{"formula": "AgBiF4", "sg": "Cmmm, No. 65", "xc": "PET-MAD-S 1.6 (machine-learned potential)", "remark": "without LO-TO splitting", "top optical phonon [cm-1]": 433}
{"formula": "Cu2H2OS", "sg": "Pm", "case": "-0.8% biaxial strain in the (001) plane", "xc": "PBE", "longest distance from Cu to its first shell of neighbours [Å]": 2.327, "strain normal to the (001) plane [%]": 1.266}
{"formula": "marcasite-type ruthenium diantimonide", "case": "-1.5% (100) biaxial strain", "xc": "PET-OMat-S (machine-learned potential)", "remark": "without LO-TO splitting", "top optical phonon [cm-1]": 240}
{"formula": "B2P3Sb", "sg": "P3m1, No. 156", "xc": "PET-MAD-S 1.6 (machine-learned potential)", "energy of formation [eV/atom]": -0.07}
{"formula": "S4SnZr", "case": "2D sheet", "xc": "MS2", "remark": "doubtful: it includes the strain energy of another functional's geometry", "energy of formation [eV/atom]": -1.05}
{"formula": "CdMg3S3Se3Zn2", "sg": "P31m, No. 157", "xc": "RPBE", "hole mass (harmonic mean over directions) [m_e]": 0.380}
{"formula": "W2N (ditungsten nitride)", "sg": "P-31m, No. 162", "case": "in the unit cell of Nb2N", "xc": "PBE", "density of states within about 0.2 eV of the Fermi level [states/eV per atom]": 0.581}
{"formula": "IrCu3Al8", "sg": "C222", "case": "-1.5% biaxial strain in the (010) plane", "xc": "r2SCAN", "remark": "doubtful", "energy relative to the unstrained cell [meV/atom]": 5.014}
{"formula": "Fe2NiPt", "sg": "Cmmm, No. 65", "case": "-3% equibiaxial strain in (010), other strain components zero", "xc": "PBEsol", "density of states within about 0.2 eV of the Fermi level [states/eV per atom]": 0.661, "spin polarisation near the Fermi level [%]": -21.71, "largest spin moment on one atom [μB]": 2.566, "energy relative to the unstrained cell [meV/atom]": 40.32, "mean in-plane stress, positive in tension [GPa]": -18.22}
{"formula": "anatase-type stannic oxide", "experiment": "SnO2 (P42/mnm): band gap 3.6 eV (300 K, optical)", "xc": "PBE0@PBE", "calculated band gap [eV]": 3.62}
{"formula": "Co3Mn", "sg": "P4/mmm, No. 123", "experiment": "Co0.75Mn0.25 (alloy, Fm-3m): saturation moment per atom 0.5 μB (magnetisation)", "xc": "PBE", "net moment [μB/atom]": 2.04}
{"formula": "AsK2SbSn2", "sg": "P3m1, No. 156", "case": "uniaxial strain ∥ [1-100]: +2%", "xc": "PBE", "volume [Å³/atom]": 35.6}